According to DFT-PBE, the (001) face of diamond-cubic Ge (H-passivated thin film, t = 4.3 Å) has a calculated band gap of 2.08 eV.

According to DFT-PBE, Zn₂SiGeAs₄ in I-4 has a formation enthalpy of -0.18 eV per atom.

According to WC, the (001) face of thenardite (Na₂SO₄) in Fddd (9.3 Å thick) has an ionization energy of 6.80 eV.

At the DFT-PBE level, a two-dimensional (2D) nanosheet of Bi₆Te₅SSe₃ shows a formation enthalpy of -0.27 eV per atom.

According to DFT-PBE, B_{C} (site 2 of 6) in SnSi₅C₆ in P3m1 (on 1 of 24 sublattice sites) has a calculated widest DOS gap near the Fermi level EF of 0.926 eV and a calculated gap between the highest occupied and lowest unoccupied levels of 0.000 eV.

At the MACE-MPA-0 (machine-learned potential) level, MgBe5B4O12 in P2/m (remark: doubtful: the cell and its end members may not have kept one structure) shows an alloy formation enthalpy from the Pnnm parent compounds Mg₃B₂O₆ and Be₃B₂O₆ of 55.61 meV/atom.

According to DFT-r2SCAN, the (11-20) face of In₅P₂AsSb₂ in R3m (6.5 Å thick) has a mean nearest-neighbour (NN) spacing of 2.628 Å, a vertical distance between the film's topmost and bottommost nuclei of 5.253 Å and a minimum nearest-neighbour distance of 2.518 Å.

According to DFT-PBEsol, the (11-20) face of PtCoOSe in R3m (4.6 Å thick) has a surface energy per unit area of 0.83 J/m².

According to DFT-PBE, the (100) surface of VMnP in P4/nmm (6.9 Å film) (remark: doubtful) has a net magnetization of 0.49 μB per atom.

According to PW91, FeCu in P4/mmm (remark: doubtful: the cell and its end members may not have kept one structure) has a mixing energy relative to Fe and Cu in the Fm-3m structure of 17.49 meV/atom.

At the DFT (LDA) level, the (100) face of Ag₂S in P4₃2₁2 (4.5 Å thick) shows a calculated lowest direct bandgap of 0.430 eV. In the lab, bulk Ag2S (P21/c) shows a band gap of 1.1 eV.

At the DFT-PBE level, the (010) surface of InGaAsSb in Pmm2 (15.4 Å film) shows an ionization energy of 4.41 eV.

At the DFT-r2SCAN level, HfPd2 in I4/mmm (under +2.4% of biaxial strain in the (001) plane) shows a D(E) averaged from about 0.4 eV below to about 0.4 eV above EF of 0.507 states/eV per atom.

According to DFT-r2SCAN, the (10-10) face of MgZnSe₂ in R-3m (4.4 Å thick) has an electron affinity of 4.27 eV.

At the DFT-HSE06 level, the (10-10) face of In₆SbAs₂P₃ in P31m (6.5 Å thick) shows an electron affinity of 4.03 eV.

According to DFT-PBEsol, the (001) surface of Na2S in Pnma (12.5 Å film) has an ionization energy of 3.92 eV.

At the SevenNet-0 (machine-learned potential) level, MgZnO₂ in P3m1 shows a Voigt–Reuss–Hill shear modulus of 44.01 GPa, a polycrystalline Young's modulus (Hill) of 118.0 GPa, a c11 of 187.6 GPa, a c12 of 102.7 GPa, a c13 of 88.56 GPa and a c33 of 180.4 GPa.

According to DFT-PBE, the (0001) face of Ir₂Ni in P-3m1 (6.4 Å thick) has a D(E) averaged from about 0.2 eV below to about 0.2 eV above EF of 1.570 states/eV per atom, an electron spin polarization in an energy window around EF of 24.33 % and a largest atomic spin magnetic moment of 0.766 μB.

At the DFT-PBEsol level, bixbyite In₂O₃ in Ia-3 shows a formation enthalpy of -1.69 eV per atom. As measured, In2O3 (Ia-3) has a formation enthalpy of -927.4 kJ/mol (298 K).

According to DFT (LDA), paradamite (HZn₂AsO₅) has an atomic volume of 11.0 Å^3/atom. In the lab, HZn2AsO5 (P-1) shows a volume of 11.64 Å³/atom (diffraction).

At the rSCAN level, a neutral V vacancy in VTaC2 in P4/mmm (32-atom cell, from the pure elements) (remark: doubtful: it includes the strain energy of another functional's geometry) shows a defect formation energy of 4.03 eV.

At the PET-OMat-S (machine-learned potential) level, Ni₂GeSi in Pmc2₁ shows a K0 of 148 GPa.

According to DFT (LDA), Zr substituting for Hf (site 1 of 2) in Hf2TiIrSi4 in Pm (12.5% Zr) has a D(E) averaged from about 0.4 eV below to about 0.4 eV above EF of 0.482 states/eV per atom.

According to DFT-PBEsol, the (001) face of C49 TiSi₂ in Cmcm (5.3 Å thick) has a surface energy per unit area of 1.95 J/m².

At the DFT-r2SCAN level, the (10-11) face of ilmenite KSbO₃ (18.2 Å thick) shows an electron affinity of 1.81 eV.

At the DFT-PBE level, Hᵢ⁰ in WTiIr₂O₈ in Immm (24 atoms/cell) shows a D(E) averaged from about 0.4 eV below to about 0.4 eV above EF of 0.278 states/eV per atom.

At the DFT-PBE level, the (001) face of B1 CaO (14.3 Å thick) shows an ionization energy of 4.06 eV.

According to DFT-PBE, the (100) face of Hf₄TiC₅ in C2/m (9.3 Å thick) has a work function φ of 3.78 eV.

At the DFT-PBEsol level, the (10-10) surface of CoCu in P63/mmc (8.5 Å film) shows a net magnetization of 0.80 μB per atom.

At the HSE06@PBE level, rutile HfO2 in P42/mnm shows a calculated band gap of 5.84 eV. In the lab, HfO2 (phase not stated) shows a band gap of 5.8 eV (approximate value).

According to DFT (LDA), a two-dimensional (2D) nanosheet of SnO in Pmn2₁ (1 monolayer) has an electron affinity of 3.14 eV. In the lab, SnO (P4/nmm) shows an electron affinity of 3.8 eV (printed film about 4 nm thick, UPS).

According to PET-OMat-S (machine-learned potential), Pd₂InSb in Pmn2₁ has an atomic volume of 20.0 Å^3/atom.